When HfO2 in Pca21 (+1.2% shear strain between [100] and [010]) is calculated with DFT (PBEsol) (remark: without LO-TO splitting), the highest zone-center phonon frequency is 726 cm⁻¹. In experiments on unstrained HfO2 (P21/c), the highest zone-centre phonon is 773 cm⁻¹ (Raman scattering). We ran DFT (PBEsol) on MgLa2YN in P4/mmm (on the lattice of MgLa2InN) (remark: without LO-TO splitting) and found that its highest zone-center phonon frequency is 366 cm⁻¹. When ordered In0.75Ga0.25P0.75As0.25 in Pm (-0.75% biaxial strain in the (001) plane) is calculated with DFT (PBEsol) (remark: without LO-TO splitting), the highest zone-center phonon frequency is 347 cm⁻¹. When ordered In0.25Ga0.75Sb0.25As0.75 in Pm is calculated with DFT (PBEsol) (remark: without LO-TO splitting), the highest zone-center phonon frequency is 247 cm⁻¹.